Computed values

HSE06@PBE run on B1 BaS, (001) slab, slab thickness = 16.1 Å finished: calculated direct band gap = 3.016 eV [experiment: bulk BaS (NaCl structure, Fm-3m): smallest direct gap 3.94 eV (2 K, at X)]
HSE03 run on cubic InAs [Pa3̄], (001) slab, slab thickness = 7.5 Å (remark: doubtful: the cells may differ in a second way, such as a distortion that only some of them made, so their differences needn't come from the stated change) finished: calculated energy band gap = 1.56 eV [experiment: InAs (F-43m): band gap 0.42 eV (at 2 K, by photoluminescence, on a single crystal)]